{"compound": "indium aluminum phosphide (InAl₂P₃)", "space_group": "P3m1", "system": "(0001)-plane biaxial strain: -3.6%, cell clamped out of plane", "method": "PBE", "hole effective mass (harmonic mean over directions) [mₑ]": 0.327, "E_strain [meV per atom]": 35.50, "direction-averaged in-plane stress σ_ip (positive for tension) [GPa]": -7.428}
{"compound": "Pr-Hg compound PrHg₂", "space_group": "P6/mmm", "method": "CHGNet 0.3.0 (machine-learned potential)", "remark": "not the ground state; without LO-TO splitting", "maximum zone-center phonon frequency (no LO-TO splitting) [cm^-1]": 95}
{"compound": "YScTa2O8", "space_group": "P2", "system": "+1.5% biaxial strain in the (001) plane, other dimensions held", "method": "PBEsol", "nearest-neighbor distance averaged over all atoms [angstrom]": 1.976, "distance from scandium to the closest atom in its first coordination shell [angstrom]": 2.110, "largest Sc–ligand distance in the first coordination shell [angstrom]": 2.226}
{"compound": "molybdenum selenide (MoSe₂)", "system": "two-dimensional crystal, in-plane strain: +0.75%, biaxial", "method": "HSE06@PBE", "ionisation energy [eV]": 5.46}
{"compound": "platinum nickel telluride (PtNiTe₂)", "space_group": "P3̄m1", "system": "-1.5% uniaxial strain parallel to [11̄00]", "method": "PBE", "density of states within about 0.2 eV of the Fermi energy [states/eV per atom]": 0.638, "E_strain [meV per atom]": 0.792, "σ (uniaxial, tension positive) [GPa]": -0.922}
{"compound": "Ti-Ga-Al compound Ti₂GaAl", "space_group": "Pmmm", "system": "ε_biax = -1% in the (001) plane", "method": "PET-OMAD-S (machine-learned potential)", "atomic volume [Å³ per atom]": 15.3}
{"compound": "CrTaO4", "space_group": "Cmmm", "method": "PBE", "calculated bandgap [eV]": 0.00, "experiment": "CrTaO4 (alloy, P42/mnm): band gap 2.82 eV (UV-vis diffuse reflectance)"}
{"compound": "4H-Cu", "space_group": "P6₃/mmc", "system": "under uniaxial strain of +1.5% in the [112̄0] direction, other dimensions fixed", "method": "PET-OMat-S (machine-learned potential)", "lowest optical phonon frequency at Γ (imaginary shown as negative) [cm^-1]": 72.59}
{"compound": "Sm-Cu-Ga compound SmCuGa₃", "space_group": "I4̄m2", "method": "PBE", "atomic volume [Å³ per atom]": 19.2, "experiment": "SmCuGa3 (I4mm): volume 18.13 Å³/atom (293 K, diffraction)"}
{"compound": "platinum silicide (Pt₆Si₅)", "space_group": "P2₁/m", "system": "-2% uniaxial strain parallel to [010]", "method": "PBEsol", "atomic volume [Å³ per atom]": 15.0}
{"compound": "cubic perovskite SrNbO₃", "space_group": "Pm3̄m", "method": "PBEsol", "atomic volume [Å³ per atom]": 13.0, "experiment": "SrNbO3 (Pnma): volume 13.07 Å³/atom (diffraction)"}
{"compound": "molybdenum tungsten nitride (MoWN₂)", "space_group": "P3m1", "system": "ε_biax = -0.5% in the (101̄0) plane", "method": "PBE", "lattice parameter c [angstrom]": 22.83, "density [g/cm3]": 12.69, "nearest-neighbor distance averaged over all atoms [angstrom]": 2.173, "distance from nitrogen to the closest atom in its first coordination shell [angstrom]": 2.165, "largest N–ligand distance in the first coordination shell [angstrom]": 2.197, "strain perpendicular to the (101̄0) plane [%]": 0.364}
{"compound": "Cd₂Mg₂S₃Se", "space_group": "Pmm2", "method": "MS2", "remark": "doubtful: it includes the strain energy of another functional's geometry", "formation energy [eV per atom]": -1.04}
{"compound": "Co-Al compound CoAl₃", "space_group": "P4/mmm", "method": "PBE", "c33 [GPa]": 148.2, "c44 [GPa]": 7.28, "Poisson's ratio (Hill)": 0.378}
{"compound": "tungsten molybdenum silicide (W₂MoSi₆)", "space_group": "C222", "system": "ε_biax = -3.6% in the (010) plane", "method": "PET-OMat-S (machine-learned potential)", "lowest optical phonon frequency at Γ (imaginary shown as negative) [cm^-1]": 145.3}
{"compound": "TmCrTeO₆", "space_group": "P3̄1c", "method": "PBE+U", "cell length a [angstrom]": 5.170, "lattice parameter c [angstrom]": 9.645}